Calculated properties

PBEsol run on rock-salt SrSe (space group Fm-3m) finished: computed band gap = 2.02 eV [expt.: band gap = 3.81 eV (NaCl structure, 2 K, indirect, X-Gamma)]
PET-OMat-S (machine-learned potential) run on LaY2RhPd2Sn3 (space group Amm2, orthorhombic), (010)-oriented surface, slab thickness = 6.5 Å finished: surface energy per unit area = 1.08 J m-2
PET-OMat-S (machine-learned potential) run on YZr2Zn intermetallic (space group P4mm, tetragonal) finished: Hill-averaged shear modulus GH = 30.73 GPa, polycrystalline Young's modulus (Hill) = 79.95 GPa, elastic stiffness c11 = 99.05 GPa, elastic stiffness c12 = 42.73 GPa, elastic stiffness c13 = 57.45 GPa, elastic stiffness c33 = 88.69 GPa
r2SCAN run on Fe6ZrGe4 (iron zirconium germanide) (space group R-3m, rhombohedral), (0001)-oriented surface, slab thickness = 19.7 Å (remark: not the ground state) finished: surface energy per unit area = 1.52 J m-2
PBEsol run on V4CoRu3 intermetallic (space group Im-3m, cubic) finished: average DOS within approximately ±0.4 eV of the Fermi level = 1.331 states/eV per atom, spin polarization near the Fermi level = 17.84 %, Hill-averaged shear modulus GH = 85.82 GPa, polycrystalline Young's modulus (Hill) = 231.8 GPa, highest Γ-point phonon frequency of the simulation cell = 287.6 cm^-1, maximum local spin moment = 1.385 Bohr magnetons
PBEsol run on VGaO2 (vanadium gallium oxide), (11-20)-oriented slab, ≈8-Å-thick layer with the outermost Ga substituted by In, indices in the ordered crystal's lattice basis finished: average DOS within approximately ±0.2 eV of the Fermi level = 0.377 states/eV per atom, spin polarization near the Fermi level = -9.09 %, maximum local spin moment = 0.511 Bohr magnetons
HISS run on Ti2Au2C (titanium gold carbide) (space group R-3m, rhombohedral), (10-11)-oriented surface, slab thickness = 5.2 Å finished: average DOS within approximately ±0.2 eV of the Fermi level = 0.307 states/eV per atom
PBEsol+DMFT run on Ti2Nb2CN3 (space group P4mm, tetragonal), (110)-oriented surface, slab thickness = 8.7 Å finished: largest persistent d-electron local moment in the paramagnet = 0.103 Bohr magnetons, largest instantaneous d-electron local moment = 1.649 Bohr magnetons, quasiparticle mass enhancement = 1.121
r²SCAN+rVV10 run on Zr4ZnN3 (zirconium zinc nitride) (space group P63/mmc, hexagonal), Mg dopant on a Zn site, 1/6 substitution finished: substitution energy = 0.59 eV
HISS run on Hf2ZnC (hafnium zinc carbide) (space group P63/mmc, hexagonal), (10-10)-oriented surface, slab thickness = 14.0 Å (remark: doubtful: it includes the strain energy of another functional's geometry) finished: surface energy per unit area = 2.32 J m-2
HSE06 run on Fe2GeSi (space group P4/mmm, tetragonal) (remark: doubtful: it includes the strain energy of another functional's geometry) finished: heat of formation = 0.34 eV atom⁻¹
HSE06 run on trirutile NiTa2O6 finished: computed widest gap in the density of states around EF = 4.219 eV, computed energy gap between occupied and unoccupied states = 4.219 eV, maximum local spin moment = 1.735 Bohr magnetons [expt.: ordered moment = 1.93 μB (tri-rutile, for Ni, 2 K, neutron powder diffraction)]
BEEF-vdW run on Ti5Si (titanium silicide) (space group Cmmm, orthorhombic), (100)-oriented surface, slab thickness = 5.9 Å finished: E_vac − EF = 4.03 eV
PBEsol run on Ca2Pt2Ge (space group Fdd2) finished: heat of formation = -0.93 eV atom⁻¹
HSE06 run on VRh5 intermetallic (space group Cmmm, orthorhombic), (010)-oriented surface, slab thickness = 11.2 Å finished: average DOS within approximately ±0.2 eV of the Fermi level = 0.637 states/eV per atom
HSE06+D3(BJ) run on Hf3SnSe6Te2 (space group Cm, monoclinic), isolated sheet, N = 2 layers finished: average DOS within approximately ±0.2 eV of the Fermi level = 0.082 states/eV per atom
r²SCAN-L run on Pt4Ag5 intermetallic (space group I4/mmm, tetragonal), neutral Ag-on-Pt antisite, supercell size: 27 atoms, chemical potential limit: Ag-rich (remark: doubtful: it includes the strain energy of another functional's geometry) finished: energy of formation = -0.17 eV
HISS run on Mo3S2Se3Te (space group Cm, monoclinic), isolated sheet, N = 2 layers finished: computed direct band gap = 1.078 eV
N12 run on InGaNAs (space group Pmc21, orthorhombic), (110)-oriented surface, slab thickness = 16.4 Å finished: E_vac − E_VBM = 4.76 eV
HSE06 run on YScAl2N4 (yttrium scandium aluminum nitride) (space group R3m, rhombohedral) finished: computed widest gap in the density of states around EF = 1.293 eV, computed energy gap between occupied and unoccupied states = 1.293 eV
PBEsol run on Hg3Zn2Te5 (mercury zinc telluride) (space group Imm2, orthorhombic), (100)-oriented surface, slab thickness = 4.5 Å finished: electron affinity (EA) = 3.50 eV
r2SCAN run on ferroelectric LiNbO3 (space group R3c), Ru substituting for Nb, 1 in 8 (remark: doubtful) finished: maximum local spin moment = 1.649 Bohr magnetons
HSE06 run on KLiS (potassium lithium sulfide) (space group P4/nmm, tetragonal) finished: computed band gap = 4.15 eV
r2SCAN run on Zn4Ag3 intermetallic (space group I4/mmm, tetragonal) finished: volume = 15.3 Å³ per atom
r2SCAN run on YRuO4 (yttrium ruthenium oxide) (space group P21/c, monoclinic), (001)-oriented surface, slab thickness = 10.8 Å finished: computed band gap = 0.00 eV
PBEsol run on MgAc2O4 (magnesium actinium oxide) (space group I4/mmm, tetragonal), P dopant on an O site (next to 2 Mg), 1/20 substitution finished: computed energy gap between occupied and unoccupied states = 0.577 eV
HSE06 run on IrBiP (iridium bismuth phosphide) (space group P21/c, monoclinic) finished: computed band gap = 0.41 eV
PBEsol run on CdZn5S2Se4 (space group P3m1, trigonal), neutral Cd-on-Zn antisite (site 4 of 5), 36-atom cell, μi = μi(pure element) finished: energy of formation = 0.35 eV
LDA run on MoIr3Co2 intermetallic (space group P-1, triclinic) finished: magnetic moment per atom = 0.23 μB/atom
r2SCAN run on Ca2MgAu3Al4 intermetallic (space group C222, orthorhombic), Ge dopant on an Al site (site 3 of 3), 1/12 substitution finished: substitution energy = -0.38 eV
r2SCAN run on SrAg2SeTe (space group P3m1, trigonal), neutral vacant Sr site, periodic cell with 30 atoms (remark: doubtful) finished: net μ_spin per cell = 0.324 Bohr magnetons, maximum local spin moment = 0.047 Bohr magnetons
r²SCAN+SOC run on MoN (molybdenum nitride) (space group P3m1, trigonal), Sc dopant on a Mo site, 1/18 substitution finished: average DOS within approximately ±0.4 eV of the Fermi level = 0.516 states/eV per atom